Calculated properties

Task: estimate the optB88-vdW result for Au2CS3 (P2_1/m).
Answer: ΔE_f 0.09 eV/atom

Q: What does PBEsol give for Cd3BeO4 (I-42m)?
A: The lowest zone-center optical phonon frequency (negative if imaginary) is 79.20 cm-1.

Q: What does AM05 give for MnSiAl (P4_2/mmc)?
A: The net spin moment is 0.31 μB/atom.

Task: estimate the TM result for MnBaGe (P4/nmm) (under biaxial strain of -2% in the (100) plane).
Answer: electronic DOS in a window of about ±0.2 eV centered on the Fermi energy 0.901 states/eV per atom, spin polarization around the Fermi energy -30.92 % and maximum local spin moment 3.622 μ_B
In the lab, unstrained MnBaGe (P4/nmm) shows an ordered moment of 3.7 μB (powder, for Mn, neutron diffraction).

Q: What does HSE06 give for Al4CuIr2 (R-3m) (remark: without LO-TO splitting)?
A: The highest optical phonon frequency at Γ is 368 cm-1.

Task: estimate the evGW0@r2SCAN result for ordered Mg0.6Zn0.4S0.2Te0.8 (Cm).
Answer: calculated min. direct gap 3.250 eV

Task: estimate the r2SCAN result for CdSiF6 (R-3).
Answer: a 4.999 angstrom, lattice parameter c 13.63 angstrom, density 4.298 g/cm^3 and mean distance to the closest neighbouring atom 1.761 angstrom

Q: What does PET-MAD-S 1.6 (machine-learned potential) give for ordered KLiSe0.5Te0.5 (P4mm)?
A: The K_0 is 23 GPa.

Task: estimate the r2SCAN+D3(BJ) result for ordered Sr2TeBr0.5Cl1.5 (Cm).
Answer: frequency of the highest optical mode at Γ in the computed cell 188.2 cm-1 and enthalpy of mixing ΔH_mix from the P-3m1 end members Sr2TeBr2 and Sr2TeCl2 5.329 meV atom⁻¹

Task: estimate the r2SCAN result for CdBeSi2As4 (I-4).
Answer: lowest zone-center optical phonon frequency (negative if imaginary) 78.52 cm-1

Q: What does SCAN+rVV10 give for K2RbCsOI2 (I4mm)?
A: The ΔE_f is -1.64 eV/atom.

Q: What does r2SCAN give for BiAuSr (I4_1md)?
A: The electronic DOS in a window of about ±0.2 eV centered on the Fermi energy is 0.336 states/eV per atom.

Q: What does PBEsol give for Mo3Si2 (P4/mbm) (on the lattice of Nb3Si2)?
A: The mean distance to the closest neighbouring atom is 2.588 angstrom and the average distance from the Mo site to its first coordination shell is 2.623 angstrom.

Q: What does r2SCAN give for In2NAs (P3m1) (under biaxial strain of +1.5% in the (10-10) plane) (remark: doubtful)?
A: The resistivity ρ at 300 K is 59.5 uOhm cm.

Q: What does PBEsol give for Al2Ga2N3As (Pmm2)?
A: The ΔE_f is -0.62 eV/atom.

Task: estimate the LAK result for W2AlTa (Fm-3m).
Answer: volume per atom 16.6 Å³/atom

Task: estimate the WC result for AlInTi2C (P4/mmm).
Answer: electronic DOS in a window of about ±0.2 eV centered on the Fermi energy 0.749 states/eV per atom

Task: estimate the HSE06 result for Pd2Si3 (P6_3/mmc).
Answer: ΔE_f -0.36 eV/atom

Q: What does AM05 give for InB4P4Sb (I-4)?
A: The volume per atom is 15.1 Å³/atom.

Q: What does PBEsol give for GaInSSe2 (Cc)?
A: The lowest zone-center optical phonon frequency (negative if imaginary) is 46.62 cm-1.

Task: estimate the HSE12+SOC result for MoNb5 (Cmmm).
Answer: electronic DOS in a window of about ±0.2 eV centered on the Fermi energy 0.735 states/eV per atom

Task: estimate the HSE06 result for Lu10PN (P2/m).
Answer: volume per atom 26.8 Å³/atom

Q: What does PBE0 give for AlGaScN3 (I4mm) (under biaxial strain of +1.5% in the (110) plane)?
A: The calculated min. direct gap is 2.782 eV.

Q: What does B1WC give for ordered In0.75Ga0.25P0.75As0.25 (Pmm2)?
A: The calculated VBM–CBM gap is 1.14 eV.